| crystal | symmetry | case | method | remark | result | lab value |
|---|---|---|---|---|---|---|
| ZnPbSn₂P₃Sb | No. 1 | -0.5% biaxial strain in the (100) plane | PBEsol | without LO-TO splitting | highest zone-center phonon 331 cm⁻¹ | - |
| ScBiOS2 | Ima2 | - | PBEsol | - | hole mass (harmonic mean over directions) 1.466 m_e | - |
| ZnCdSSe | Cm | -1% biaxial strain in the (001) plane | r2SCAN | - | theoretical band gap 1.57 eV | Cd0.5Zn0.5S0.5Se0.5 (wurtzite, P63mc): band gap 2.45 eV (film, 300 K, optical transmission) |
| HP3-SiS₂ | - | +1.6% biaxial strain in the (001) plane | G0W0+BSE | - | binding energy of the lowest direct exciton 0.317 eV; energy of the lowest bright exciton 4.652 eV; refractive index at 589 nm with excitons 2.378 | - |